Calculated properties

BiAgCs2Cl6 double perovskite
functional: HSE06, corrected for spin-orbit coupling
calculated electronic band gap: 2.48 eV
lab value: band gap = 2.77 eV (double perovskite)

OsO2 (P42/mnm)
functional: AM05
atomic volume: 10.5 Å³ per atom
lab value: volume = 10.75 Å³/atom (diffraction)

Pb5P3O12Cl (P63/m, No. 176)
functional: DFT-r2SCAN
electronic contribution to the dielectric constant: 4.09

skutterudite CoAs3 (Im-3)
functional: r2SCAN+D4
remark: without LO-TO splitting
highest phonon wavenumber at q = 0 (without LO–TO splitting): 325 cm⁻¹